Compound  Space group  Method  Result  observed
RuPS  P21  r2SCAN shifted to the HSE06 gap  refractive index at long wavelengths 3.70; electronic permittivity 13.7; refractive index at 589 nm 4.47; birefringence at long wavelengths 0.096; birefringence at 589 nm 0.483; onset of direct absorption at 1 per μm 2.17 eV  -
GeB3  Imma, No. 74  r2SCAN shifted to the HSE06 gap  refractive index at long wavelengths 3.15; electronic permittivity 9.95; refractive index at 589 nm 3.47; birefringence at long wavelengths 0.430; birefringence at 589 nm 0.619; onset of direct absorption at 1 per μm 2.70 eV  -
Ag2Al2GeS6  C2/m, No. 12  r2SCAN shifted to the HSE06 gap  refractive index at long wavelengths 2.53; electronic permittivity 6.39; refractive index at 589 nm 2.70; birefringence at long wavelengths 0.064; birefringence at 589 nm 0.055; onset of direct absorption at 1 per μm 2.48 eV  -
Tl6AtBr5  C2/m, No. 12  r2SCAN shifted to the HSE06 gap with spin–orbit coupling  refractive index at long wavelengths 2.38; electronic permittivity 5.64; refractive index at 589 nm 2.68; birefringence at long wavelengths 0.023; birefringence at 589 nm 0.034; onset of direct absorption at 1 per μm 2.22 eV  -
Cd2PdNpO6  C2/m, No. 12  r2SCAN shifted to the HSE06 gap  refractive index at long wavelengths 2.31; electronic permittivity 5.33; refractive index at 589 nm 2.45; birefringence at long wavelengths 0.198; birefringence at 589 nm 0.229; onset of direct absorption at 1 per μm 2.85 eV  -
tellurium (Te)  R-3m, No. 166  r2SCAN+rVV10 shifted to the HSE06 gap  refractive index at long wavelengths 5.75; electronic permittivity 33.1; refractive index at 589 nm 5.31; birefringence at long wavelengths 0.266; birefringence at 589 nm 2.245; onset of direct absorption at 1 per μm 0.77 eV  Te (P3121): refractive index 4.8 (single crystal, at 10600 nm, light polarisation listed as parallel, [100] acoustic wave), electronic permittivity 38 (along c, 298 K), size of the birefringence 1.45 (single crystal)
C16H14CoN2O5  P-1  r2SCAN+rVV10 shifted to the HSE06 gap  refractive index at long wavelengths 1.78; electronic permittivity 3.19; refractive index at 589 nm 1.84; birefringence at long wavelengths 0.375; birefringence at 589 nm 0.434; Abbe number 18  -
Ac2FeIrO8  P-1  r2SCAN+U shifted to the HSE06 gap  refractive index at long wavelengths 2.84; electronic permittivity 8.07; refractive index at 589 nm 3.08; birefringence at long wavelengths 0.500; birefringence at 589 nm 2.154; onset of direct absorption at 1 per μm 1.42 eV  -
Rb3Dy2ErS6  C2/m, No. 12  r2SCAN+rVV10 shifted to the HSE06 gap  refractive index at long wavelengths 2.15; electronic permittivity 4.62; refractive index at 589 nm 2.25; birefringence at long wavelengths 0.084; birefringence at 589 nm 0.106; Abbe number 16  -
KMgInBr6  P-31c, No. 163  r2SCAN+rVV10 shifted to the HSE06 gap  refractive index at long wavelengths 1.81; electronic permittivity 3.28; refractive index at 589 nm 1.85; birefringence at long wavelengths 0.026; birefringence at 589 nm 0.032; Abbe number 26  -
Na2Tl2OsO6  C2/m, No. 12  r2SCAN shifted to the HSE06 gap with spin–orbit coupling  refractive index at long wavelengths 4.40; electronic permittivity 19.4; refractive index at 589 nm 2.02; birefringence at long wavelengths 3.784; birefringence at 589 nm 2.062; onset of direct absorption at 1 per μm 0.37 eV  -
C7H5MnNO5  P21/c, No. 14  r2SCAN+rVV10 shifted to the HSE06 gap  refractive index at long wavelengths 1.76; electronic permittivity 3.09; refractive index at 589 nm 1.80; birefringence at long wavelengths 0.231; birefringence at 589 nm 0.257; Abbe number 22  -
Na2MgPuTe4  P2/m  r2SCAN+rVV10 shifted to the HSE06 gap  refractive index at long wavelengths 3.59; electronic permittivity 12.9; refractive index at 589 nm 2.72; birefringence at long wavelengths 0.945; birefringence at 589 nm 0.885; onset of direct absorption at 1 per μm 0.45 eV  -
Na2MgMnF6  P21/c, No. 14  r2SCAN+U shifted to the HSE06 gap  refractive index at long wavelengths 1.40; electronic permittivity 1.96; refractive index at 589 nm 1.41; birefringence at long wavelengths 0.002; birefringence at 589 nm 0.002; Abbe number 94  -
MgScInS4  Imma, No. 74  r2SCAN shifted to the HSE06 gap  refractive index at long wavelengths 2.43; electronic permittivity 5.91; refractive index at 589 nm 2.59; birefringence at long wavelengths 0.035; birefringence at 589 nm 0.038; onset of direct absorption at 1 per μm 1.80 eV  -
Fr2ZnS2  Ibam, No. 72  r2SCAN+rVV10 shifted to the HSE06 gap  refractive index at long wavelengths 2.06; electronic permittivity 4.26; refractive index at 589 nm 2.15; birefringence at long wavelengths 0.074; birefringence at 589 nm 0.082; Abbe number 17  -
defect chalcopyrite CdGa2Te4  I-4  r2SCAN shifted to the HSE06 gap with spin–orbit coupling  refractive index at long wavelengths 2.94; electronic permittivity 8.63; refractive index at 589 nm 3.46; birefringence at long wavelengths 0.003; birefringence at 589 nm 0.079; onset of direct absorption at 1 per μm 1.86 eV  refractive index 3 (spectroscopic ellipsometry)
KAlCr2O8  P-3m1  r2SCAN shifted to the HSE06 gap  refractive index at long wavelengths 1.99; electronic permittivity 3.97; refractive index at 589 nm 2.09; birefringence at long wavelengths 0.021; birefringence at 589 nm 0.014; Abbe number 14  -
CdIn2CrCl6  I4/m, No. 87  r2SCAN+U+rVV10 shifted to the HSE06 gap  refractive index at long wavelengths 2.00; electronic permittivity 4.01; refractive index at 589 nm 2.08; birefringence at long wavelengths 0.042; birefringence at 589 nm 0.076; onset of direct absorption at 1 per μm 2.88 eV  -
AgCO3  C2/c, No. 15  r2SCAN shifted to the HSE06 gap  refractive index at long wavelengths 2.60; electronic permittivity 6.75; refractive index at 589 nm 3.74; birefringence at long wavelengths 0.975; birefringence at 589 nm 3.375; onset of direct absorption at 1 per μm 1.88 eV  -
Zn4MnSe4S  Imm2  r2SCAN shifted to the HSE06 gap  refractive index at long wavelengths 2.42; electronic permittivity 5.85; refractive index at 589 nm 2.57; birefringence at long wavelengths 0.021; birefringence at 589 nm 0.026; onset of direct absorption at 1 per μm 2.78 eV  -
PuBe4H12  Im-3, No. 204  r2SCAN shifted to the HSE06 gap  refractive index at long wavelengths 2.18; electronic permittivity 4.76; refractive index at 589 nm 2.26; Abbe number 20; onset of direct absorption at 1 per μm 3.57 eV; calculated onset above band gap 0.51 eV  -
BaIrF6  R-3m  r2SCAN shifted to the HSE06 gap  refractive index at long wavelengths 1.67; electronic permittivity 2.77; refractive index at 589 nm 1.76; birefringence at long wavelengths 0.068; birefringence at 589 nm 0.078; onset of direct absorption at 1 per μm 2.23 eV  -
Ba4NiRe2O12  R-3m, No. 166  r2SCAN+U shifted to the HSE06 gap  refractive index at long wavelengths 2.28; electronic permittivity 5.21; refractive index at 589 nm 2.40; birefringence at long wavelengths 0.031; birefringence at 589 nm 0.028; Abbe number 14  -